Ti2CdC2 (P4mm), at 10 GPa
functional: DFT-PBEsol
mean atomic volume: 15 A^3/atom

C2 Mg1 Sc2 (P-6m2)
functional: HSEsol
calculated direct gap Eg,dir: 0.694 eV

Al3 In1 N4 (Pm-3m), uniaxial strain ∥ [110]: -2%
functional: SCAN
remark: doubtful
orientationally averaged effective hole mass (harmonic average): 0.413 m₀

Cd1 Te5 Zn4 (I-4m2), biaxially strained by +1% in the (001) plane
functional: DFT-PBE
perpendicular strain ε⊥ along the (001) normal: -1.116 %

zinc-blende CuCl, uniaxial strain ∥ [110]: +4.5%
functional: DFT-PBE
remark: without LO-TO splitting
highest-frequency Γ mode without LO–TO splitting: 135 cm^-1
lab value: unstrained CuCl (F-43m): highest zone-centre phonon = 166 cm⁻¹ (4.2 K, inelastic neutron scattering)

Co1 Cu3 Ni2 (Pmmm)
functional: SCAN
N(E) within ~0.2 eV of EF: 0.685 states/eV per atom
spin polarization P close to the Fermi level: -55.41 %
largest local magnetic moment (spin contribution): 1.991 μB

Mg1 S3 Ti1 (P1)
functional: DFT-HSE06
calculated direct gap Eg,dir: 0.963 eV

C1 O6 Si2 (C222)
functional: revPBE
remark: doubtful: it includes the strain energy of another functional's geometry
formation energy per atom: -1.8 eV atom⁻¹

PbFCl-type SrFCl, biaxially strained by -1.2% in the (001) plane
functional: DFT-PBE
calculated band-gap energy: 6.0 eV

Ge4 Pb1 Si2 Sn1 (I-4), biaxially strained by -1% in the (001) plane
functional: DFT-PBEsol
mean atomic volume: 25 A^3/atom

C6 Mo3 Ta2 Zr1 (P2/m), biaxially strained by +0.8% in the (001) plane
functional: PET-MAD-S 1.6 (machine-learned potential)
elastic strain energy: 1.532 meV per atom
half-trace of the in-plane stress tensor (compression negative): 2.890 GPa

Sr2ZnMoO6 (Fm-3m), at 2 GPa
functional: PET-OMat-S (machine-learned potential)
mean atomic volume: 13 A^3/atom
lab value: Sr2ZnMoO6 (I4/m) at ambient pressure: volume = 12.46 Å³/atom (diffraction)

cubic perovskite SrNbO3 (Pm-3m), uniaxial strain ∥ [001]: -1%
functional: PET-OMAD-S (machine-learned potential)
mean atomic volume: 13 A^3/atom
lab value: unstrained SrNbO3 (Pnma): volume = 13.07 Å³/atom (diffraction)

Ga (I-43d), -1% biaxial strain in the (111) plane
functional: DFT-r2SCAN
N(E) within ~0.2 eV of EF: 0.373 states/eV per atom
elastic strain energy: 0.762 meV per atom
half-trace of the in-plane stress tensor (compression negative): -0.898 GPa

C4 Nb1 Ta3 (I4/mmm), uniaxial strain ∥ [100]: -2.25%
functional: PET-MAD-S 1.6 (machine-learned potential)
mean atomic volume: 11 A^3/atom

Ca3 O8 P1 Sb1 (R3m)
functional: DFT-PBEsol
calculated direct gap Eg,dir: 3.008 eV

Hf1 O4 Si1 (F-43m), biaxially strained by -2.25% in the (001) plane
functional: DFT-PBE
calculated band-gap energy: 4.7 eV
lab value: unstrained Hf1 O4 Si1 (amorphous): band gap = 6.0 eV

Cs1 I3 Pb1 (Amm2)
functional: DFT-PBE
calculated direct gap Eg,dir: 1.407 eV

Ta3VN4O4 (Cm)
functional: DFT-PBE
mean atomic volume: 13 A^3/atom

hcp Nb
functional: DFT (LDA)
N(E) within ~0.2 eV of EF: 1.323 states/eV per atom

Co1 Mn1 Sc12 Te4 (P-62m)
functional: DFT-PBEsol
mean atomic volume: 21 A^3/atom

B1 ZnO, (111)-plane biaxial strain: +2%, cell clamped out of plane
functional: GW (G0W0@LDA)
calculated direct gap Eg,dir: 2.815 eV
lab value: unstrained ZnO (P63mc): band gap = 3.34 eV

Cr1 N1 Ti1 (P3m1), cell parameters taken from TiWN
functional: DFT-PBEsol
remark: doubtful
N(E) within ~0.2 eV of EF: 0.507 states/eV per atom
avg. Fermi velocity vF: 3.101 10⁵ m/s
polarization-averaged intraband plasma energy: 3.445 eV
ħω_p,ab: 3.430 eV
c-axis Drude plasma frequency: 3.474 eV
⟨ρλ⟩ (orientational average): 14.44 10⁻¹⁶ Ω m²

hexagonal Ge2Sb2Te5 (P-3m1), under uniaxial strain of +1% in the [1-100] direction, other dimensions fixed
functional: rev-vdW-DF2
elastic strain energy: 0.743 meV per atom
σ_uniaxial (tensile > 0): 0.815 GPa